DFT results

With GFN1-xTB (tight binding), we obtain for wurtzite gallium mononitride (P6$_3$mc) (-3% biaxial strain in the (11-20) plane) (remark: without LO-TO splitting) a maximum zone-center phonon frequency (no LO-TO splitting) of 500 1/cm. As measured, unstrained GaN (P63mc) has a highest zone-centre phonon of 692 cm⁻¹ (300 K, inelastic x-ray scattering).
Calculations on rhombohedral Pt$_4$Au$_3$ (R3m) with PET-OMat-S (machine-learned potential) yield a lowest zone-center optical phonon frequency (negative if imaginary) of 18.27 1/cm.
Calculations on orthorhombic SrNbO$_3$ (Pnma) with DFT (PBEsol) yield a DOS within ~0.4 eV of E$_F$ of 0.258 states/eV per atom.
With DFT (PBE), we obtain for orthorhombic ordered Sr$_{0.75}$Ca$_{0.25}$Se (Cmmm) (-2.4% biaxial strain in the (001) plane, other dimensions held) (remark: without LO-TO splitting) a maximum zone-center phonon frequency (no LO-TO splitting) of 202 1/cm.
With DFT (PBEsol), we obtain for trigonal Cd$_3$Hg$_3$S$_5$Te (P3m1) a calculated bandgap of 0.00 eV.
With DFT (PBE), we obtain for tetragonal Ba$_2$AlTaO$_6$ (barium aluminum tantalate) (P4/mmm) (remark: doubtful) a direction-averaged hole mass m$_h$ (harmonic mean) of 1.344 mₑ.
Calculations on rhombohedral ordered Cd$_{0.5}$Hg$_{0.5}$Te (R3m) with DFT (PBEsol) yield an atomic volume of 34.4 Å3/atom.
With DFT (PBEsol), we obtain for ScN (Fm-3m) an atomic volume of 11.1 Å3/atom. In the lab, it shows a volume of 11.46 Å³/atom (diffraction).
With DFT (PBE), we obtain for rhombohedral KSbN$_2$O$_8$ (R$\bar{3}$) (-1.5% biaxial strain in the (0001) plane) an atomic volume of 12.1 Å3/atom.
With PET-MAD-S 1.6 (machine-learned potential), we obtain for Y3AlP4 (Pm-3m) an atomic volume of 21.9 Å3/atom.
With r2SCAN+D3(BJ), we obtain for trigonal Cs$_3$BiSbBr$_9$ (P3m1) (+3.38% shear strain between [11-20] and [1-100]) a calculated bandgap of 2.45 eV.
Calculations on trigonal GaAl$_2$N$_3$ (P$\bar{3}$m1) (+3.6% biaxial strain in the (10-10) plane, other dimensions held) with DFT (PBEsol) yield a calculated bandgap of 2.00 eV. When GaAl2N3 (alloy, P63mc) is measured, the band gap is 4.87 eV (film, optical transmittance and reflectance).